Simulation summary

With rev-vdW-DF2, we obtain for PbZrS3 (Cm) a V/N of 24.7 Å3/atom. Experimentally, PbZrS3 (Pnma) has a volume of 23.63 Å³/atom (diffraction).
Calculations on HfMoO5 (Pm) with DFT (PBE) yield a V/N of 13.9 Å3/atom.
Calculations on monoclinic arsenic(III) selenide (P21/c) with PBE+D3(BJ) yield a V/N of 24.1 Å3/atom. Experimentally, it has a volume of 25.93 Å³/atom (diffraction).
Calculations on TiAu3 (I4/mmm) with EAM (force field) (remark: doubtful: it relaxed to a cell whose proportions differ from the given one's by over 8%) yield a V/N of 17.5 Å3/atom.
Calculations on Sr4TeS3 (Pm-3m) with DFT (r2SCAN) yield a V/N of 30.4 Å3/atom.
With SevenNet-l3i5 (machine-learned potential), we obtain for niobia (Nb2O5) (Cmmm) a V/N of 14.4 Å3/atom. In experiments on Nb2O5 (C2/c), the volume is 11.91 Å³/atom (diffraction).
With PET-MAD-S 1.6 (machine-learned potential), we obtain for Nb2SC MAX phase a V/N of 14.0 Å3/atom.
With DFT (PBEsol), we obtain for Al4PSb2As (I-4) a V/N of 25.2 Å3/atom.
Calculations on Cs3P2Br7Cl2 (Cm) with DFT (PBEsol) yield a V/N of 31.7 Å3/atom.
With SevenNet-l3i5+D3(BJ) (machine-learned potential), we obtain for Ba2PCl (R-3m) a V/N of 34.6 Å3/atom. As measured, it has a volume of 35.15 Å³/atom (diffraction).
Calculations on alpha-elemental iron with DFT (PBEsol) yield a V/N of 10.8 Å3/atom. In experiments on it, the volume is 11.64 Å³/atom (10 K, diffraction).
With DFT (PBE), we obtain for LiCaHSiO4 (P21) a V/N of 11.1 Å3/atom.
Calculations on SnGeBi4Se8 (Cm) with rev-vdW-DF2 yield a V/N of 28.0 Å3/atom.
Calculations on CuPt-ordered InGaAs2 (R3m) with MACE-MPA-0 (machine-learned potential) yield a V/N of 26.8 Å3/atom.
With MACE-MPA-0 (machine-learned potential), we obtain for B2 TiOs a V/N of 14.8 Å3/atom. In the lab, it shows a volume of 14.47 Å³/atom (diffraction).
Calculations on B27 iron monoboride with DFT (PBEsol) yield a V/N of 7.8 Å3/atom. Experiment gives it a volume of 8.23 Å³/atom (300 K, diffraction).
Calculations on Ga6PNAs4 (Cm) with DFT (LDA) yield a V/N of 19.9 Å3/atom.
With PET-OMAD-S+D3(BJ) (machine-learned potential), we obtain for Ga2SeS (P3m1) a V/N of 21.5 Å3/atom.
Calculations on ScInCd2Al2O8 (Pm) with MACE-MPA-0 (machine-learned potential) yield a V/N of 12.4 Å3/atom.
Calculations on Fe2NiAl3 (P-3m1) with EAM (force field) yield a V/N of 13.4 Å3/atom.
Calculations on HfTiS2Se2 (Pm) with PBE+D3(BJ) yield a V/N of 21.1 Å3/atom.
Calculations on SnGe2Si7 (P1) with DFT (r2SCAN) yield a V/N of 21.9 Å3/atom.
With DFT (LDA), we obtain for CuSnO2 (P4mm) a V/N of 14.6 Å3/atom.
With DFT (LDA), we obtain for CdMgAl3GaO8 (R3m) a V/N of 10.0 Å3/atom.